Calculated properties

[PBEsol+D3] LiNaO4S (space group P63): volume = 12.5 Å³ per atom [experimental value: LiNaO4S (P31c): volume 11.83 Å³/atom (296 K, diffraction)]
[DFT (r2SCAN)] MgSe2Zn (space group P3m1), +1% uniaxial strain along [1-100] (remark: without LO-TO splitting): top optical phonon = 294 cm⁻¹
[PET-OMAD-S (machine-learned potential)] CsI5PbSn (space group Fmmm), +1% uniaxial strain along [010]: energy relative to the unstrained cell = 0.366 meV/atom, uniaxial stress, positive in tension = 0.299 GPa
[hybrid DFT (HSE06)] K3CrF7 (space group P4/mbm), spins ferromagnetic: calculated band gap = 2.25 eV
[vdW-DF] SiO2 (space group I41/amd), at 4 GPa: enthalpy relative to the P41212 structure = 123.4 meV/atom
[HSE06@PBE] Hg3Bi2S2Cl8 (space group C2/m): calculated band gap = 4.03 eV [experimental value: optical gap 3.26 eV (at an unstated temperature, by optical measurement)]
[DFT (PBE)] CdS3Zn2 (space group P3m1), +1.2% biaxial strain in the (0001) plane: static permittivity = 10.2
[DFT (PBEsol)] MoS4V, 2D slab: work function = 6.00 eV
[LAK] TiWCP (space group P-6m2), +1% uniaxial strain along [0001], other dimensions held: density of states within about 0.2 eV of the Fermi level = 0.391 states/eV per atom
[PET-OMat-S+D3(BJ) (machine-learned potential)] In2Ga3Sb5 (space group I-4m2), +1.6% biaxial strain in the (001) plane: volume = 31.6 Å³ per atom
[DFT (r2SCAN)] 2H-WSe2 (space group P63/mmc), -1.6% uniaxial strain along [1-100]: calculated band gap = 0.99 eV [experimental value: unstrained WSe2 (2H, P63/mmc): band gap 1.2 eV]
[HSE03] As2In4PSb (space group Cm), -1.5% biaxial strain in the (001) plane (remark: doubtful: the step to a band edge, which was taken from another method's bands, may not hold here): calculated band gap = 0.00 eV
[DFT (PBEsol)] Ge6SiSn3 (space group R3m), -0.5% biaxial strain in the (0001) plane: volume = 25.8 Å³ per atom
[DFT-LDA] InS2Tl-III: elastic constant C44 = 28.25 GPa, Poisson's ratio (Hill average) = 0.300, longitudinal speed of sound in a polycrystal = 3.708 km/s, transverse speed of sound in a polycrystal = 1.981 km/s, elastic Debye temperature = 232.5 K
[DFT (PBE)] CaFeSi2O6 (space group C2/c), spins ferromagnetic: largest spin moment on one atom = 3.755 μB
[DFT (PBEsol)] SSeZn2 (space group P3m1), at 1 GPa: volume = 20.5 Å³ per atom
[DFT (PBE)] O4ScTa (space group I41md): mean electron mass = 0.94 electron masses
[PBE+D3] Cd2Se3Zn (space group P3m1): volume = 26.5 Å³ per atom
[HSE06+D3(BJ)-ATM] In4S3Se3 (space group P2/m), -3% biaxial strain in the (001) plane: calculated smallest direct gap = 0.911 eV
[DFT (PBEsol)] AlGaNP (space group P-6m2) (remark: doubtful: it includes the strain energy of another functional's geometry): energy of formation = 0.05 eV per atom
[DFT (PBEsol)] O4SiSn (space group Cmmm), on the lattice of GeSiO4: static permittivity = 10.3
[DFT (PBE)] LiH (space group Fm-3m) (remark: without LO-TO splitting): top optical phonon = 606 cm⁻¹ [experimental value: highest zone-centre phonon 590.4 cm⁻¹ (zone-centre TO phonon)]
[SevenNet-l3i5 (machine-learned potential)] BaCaNb2O6 (space group P4/mmm): energy of formation = -2.71 eV per atom
[PET-OMat-S (machine-learned potential)] WMo (space group Cmmm), +0.8% uniaxial strain along [001]: lowest optical phonon at the zone centre (negative if imaginary) = 134.4 cm⁻¹
[PET-MAD-S 1.6 (machine-learned potential)] Na2NiO2 (space group Immm), +3% uniaxial strain along [100]: lowest optical phonon at the zone centre (negative if imaginary) = 148.2 cm⁻¹
[DFT (r2SCAN)] AlCoRuTa (space group P4mm): bulk modulus = 224 GPa
[GW (G0W0 from PBE)] defect chalcopyrite Ga2HgS4: calculated smallest direct gap = 2.632 eV [experimental value: smallest direct gap 2.84 eV]
[DFT (PBE)] FeIr3 (space group Pm-3m) (remark: not the ground state): bulk modulus = 281 GPa
[DFT (PBEsol)] CN3Ti4 (space group Pmmm), +3% biaxial strain in the (001) plane: lattice constant a = 3.079 Å, lattice constant b = 4.344 Å, lattice constant c = 5.884 Å, density = 5.180 g/cm³, mean distance to the nearest neighbour = 2.125 Å, shortest distance from Ti to its first shell of neighbours = 2.119 Å
[DFT (PBE)] LaMnGe3 (space group P63/mmc): calculated gap between filled and empty bands at the mesh's k-points, which can be wider than the band gap (0 if under 0.1 eV) = 0.00 eV
[DFT (PBE)] HgMg2S3 (space group P63mc): density = 3.930 g/cm³, mean distance to the nearest neighbour = 2.487 Å, lattice constant a = 4.102 Å, lattice constant c = 20.03 Å, mean distance from the Mg site to its 4 nearest neighbours = 2.481 Å
[SevenNet-0 (machine-learned potential)] CGaNb2 MAX phase (space group P63/mmc) (remark: without LO-TO splitting): top optical phonon = 601 cm⁻¹